According to DFT-HSE06, cesium thallium indium chloride (Cs$_{2}$TlInCl$_{4}$) (space group P2/m, no. 10) has a volumetric mass density of 3.901 g/cm³, an average nearest-neighbour interatomic distance of 3.337 Å, an a-axis length of 8.263 Å, a lattice parameter b of 4.790 Å, a unit cell dimension c of 8.295 Å and a β (conventional cell) of 109.6 °.
At the DFT-HSE06 level, LiAg2NbSe3S (space group Cm) shows a volumetric mass density of 4.047 g/cm³, an average nearest-neighbour interatomic distance of 2.432 Å, an a-axis length of 8.786 Å, a lattice parameter b of 8.607 Å, a unit cell dimension c of 6.347 Å and a β (conventional cell) of 91.96 °.
At the DFT-r2SCAN level, Ti$_{3}$Pd$_{2}$ intermetallic (space group I4/mmm, no. 139) shows a volumetric mass density of 7.375 g/cm³, an average nearest-neighbour interatomic distance of 2.659 Å, an a-axis length of 3.192 Å, a unit cell dimension c of 15.75 Å and a mean radius of the first coordination shell around the titanium site of 2.890 Å.
According to DFT-r2SCAN, SrTi2Pt2 (space group I4/mmm) has a volumetric mass density of 9.104 g/cm³, an average nearest-neighbour interatomic distance of 2.738 Å, an a-axis length of 4.432 Å, a unit cell dimension c of 10.65 Å and an average distance from the Ti site to its 4 nearest neighbors of 2.568 Å.
At the DFT-r2SCAN level, rubidium sodium titanium telluride (Rb$_{2}$Na$_{2}$TiTe$_{4}$) (space group C222, no. 21) shows a volumetric mass density of 3.446 g/cm³, an average nearest-neighbour interatomic distance of 2.987 Å, an a-axis length of 7.124 Å, a lattice parameter b of 14.78 Å, a unit cell dimension c of 7.096 Å and an average distance from Rb to its 14 nearest neighbors of 4.275 Å.
According to DFT-r2SCAN, MgH$_{4}$O$_{2}$Cl$_{2}$ (space group C2/m, no. 12) has a volumetric mass density of 1.921 g/cm³, an average nearest-neighbour interatomic distance of 1.369 Å, a lattice parameter b of 8.532 Å, a unit cell dimension c of 3.658 Å, a β (conventional cell) of 99.80 ° and an average distance from the Cl site to its 2 nearest neighbors of 2.231 Å. When it is measured, a = 7.389, b = 8.55, c = 3.649 Å (powder, on the paper's own axes).
At the DFT-r2SCAN level, GaSbO$_{4}$ (space group C2/m, no. 12) shows a volumetric mass density of 5.703 g/cm³, an average nearest-neighbour interatomic distance of 1.898 Å, an a-axis length of 12.40 Å, a lattice parameter b of 3.864 Å, a unit cell dimension c of 6.502 Å and a β (conventional cell) of 107.2 °. Experimentally, GaSbO4 (rutile, P42/mnm) has a density of 6.54 g/cm³.
According to DFT-r2SCAN, Zn2InN (space group R-3m) has a volumetric mass density of 7.174 g/cm³, an average nearest-neighbour interatomic distance of 2.335 Å, an a-axis length of 3.186 Å, a unit cell dimension c of 20.50 Å and an average distance from the Zn site to its 3 nearest neighbors of 2.109 Å.
According to DFT-r2SCAN, ordered Mg$_{0.2}$Cd$_{0.2}$Zn$_{0.6}$Te (space group R3m, no. 160) has a volumetric mass density of 5.222 g/cm³, an average nearest-neighbour interatomic distance of 2.692 Å, an a-axis length of 4.423 Å, a unit cell dimension c of 54.65 Å and an average distance from the Te site to its 4 nearest neighbors of 2.719 Å.
At the DFT-r2SCAN level, L12 FePd$_{3}$ (space group Pm-3m, no. 221) (under biaxial strain of +4.5% in the (110) plane) shows a volumetric mass density of 10.22 g/cm³, an average nearest-neighbour interatomic distance of 2.649 Å, a shortest Pd–X distance (X in the first shell) of 2.649 Å, a d$_{max}$ from Pd to its first coordination shell of 2.852 Å and a lattice strain perpendicular to the (110) planes of -2.945 %.
At the r2SCAN+D3(BJ) level, Ti$_{2}$Sn$_{3}$S$_{4}$Se$_{6}$ (space group P3m1, no. 156) shows a volumetric mass density of 4.990 g/cm³, an average nearest-neighbour interatomic distance of 2.586 Å, an a-axis length of 3.665 Å, a unit cell dimension c of 30.15 Å and an average distance from the Ti site to its 6 nearest neighbors of 2.528 Å.
At the DFT-r2SCAN level, BaAl2SiSn (space group P3m1) shows a volumetric mass density of 4.152 g/cm³, an average nearest-neighbour interatomic distance of 2.763 Å, an a-axis length of 4.409 Å, a unit cell dimension c of 8.032 Å and an average distance from the Ba site to its 6 nearest neighbors of 3.415 Å.